Simulation summary

DFT (PBE) predicts that Ti4VCN4 (Immm, no. 71) (remark: doubtful: it includes the strain energy of another functional's geometry) has a formation energy from the elements of -1.45 eV/atom.

DFT (PBEsol) gives LiAlPI (P6_3mc, no. 186) (+2% biaxial strain parallel to (0001), zero out-of-plane strain) a ΔE vs. the undeformed cell of 3.711 meV atom⁻¹ and a mean biaxial stress (tension positive) of 1.138 GPa.

DFT (PBEsol) gives Zn2STe (Cm) an effective mass of electrons of 0.12 m_0.

In the lab, unstrained MnPd (Pm-3m) shows a volume of 15.63 Å³/atom (diffraction). DFT (PBEsol) gives B2 MnPd (-1% axial strain in the [001] direction) an average volume per atom of 14.3 Å^3/atom.

DFT (r2SCAN) gives a sheet of TiF3 (+2% biaxial strain in its plane) a largest atomic spin magnetic moment of 0.912 μB, a ΔE vs. the undeformed cell of 3.413 meV atom⁻¹ and an average in-plane stress σ_2D (+ tensile, − compressive) of 1.230 N/m.

DFT (PBEsol) predicts that Ga5AlAs6 (P3m1) (-2.4% biaxial strain in the (0001) plane) has an effective mass of electrons of 0.05 m_0.

MACE-MPA-0 (machine-learned potential) gives Pb2SnTiO6 (P4mm, no. 99) an average volume per atom of 13.6 Å^3/atom.

DFT (LDA) predicts that MgZn4S4Se (R3m, no. 160) has a directionally averaged hole effective mass (harmonic mean) of 0.392 m_0.

DFT (PBEsol) predicts that Sn2S3Se (Ima2, no. 46) ((001)-plane biaxial strain: -1%) has an effective mass of electrons of 0.36 m_0.

DFT (r2SCAN) predicts that B2 MgSc (+1.6% axial strain in the [110] direction) has a density ρ of 2.450 g/cm3, a mean NN distance of 3.113 angstrom, a shortest Sc–X distance (X in the first shell) of 3.113 angstrom, a first-shell Sc bond distance (max.) of 3.136 angstrom and a mean transverse strain ε_trans of -0.370 %.

DFT (PBE) predicts that Zr3HfO8 (Amm2, no. 38) (-1% axial strain in the [100] direction) (remark: doubtful) has a directionally averaged hole effective mass (harmonic mean) of 1.305 m_0.

DFT (LDA) predicts that Janus SnSSe ((0001)-plane biaxial strain: -0.75%) has an effective mass of electrons of 0.28 m_0.